compound; symmetry; system; functional; remark; result; expt.
orthorhombic FeNiB2; Pmn2_1, no. 31; -; DFT-PBE; -; DOS within ~0.4 eV of EF 0.416 states/eV per atom; -
ZrAsBr; -; 2D sheet; PBE0@PBE; doubtful; ionization energy 5.77 eV; -
CaF2-type NiSi2; -; +2% uniaxial strain along [111]; DFT-PBEsol; -; cell volume per atom 13.2 Å^3/atom; unstrained NiSi2 (Fm-3m): volume 13.17 Å³/atom (diffraction)
trigonal NiTeSe; P3m1, no. 156; -1% uniaxial strain along [0001]; PW91; -; "DOS within ~0.2 eV of EF 0.484 states/eV per atom; mean magnitude of the group velocity on the Fermi surface 5.227 10⁵ m/s; energy difference ΔE with respect to the unstrained lattice 0.397 meV per atom; uniaxial tensile stress (negative in compression) -0.486 GPa"; -
orthorhombic Ga2AlN3; Imm2, no. 44; -; LAK; -; me* 0.25 m₀; -
NbP; P63/mmc; started as wurtzite; PET-OMat-S (machine-learned potential); -; energy relative to the I41md phase 431.4 meV per atom; -
Sc2Se2Te; -; 2D sheet; DFT-PBE; doubtful: it includes the strain energy of another functional's geometry; E_f -1.49 eV atom⁻¹; -
cubic AgF; Pm-3m, no. 221; -2% biaxial strain in the (001) plane; DFT-PBEsol; -; "energy difference ΔE with respect to the unstrained lattice 3.753 meV per atom; mean in-plane stress σ∥ (positive = tensile) -2.074 GPa"; -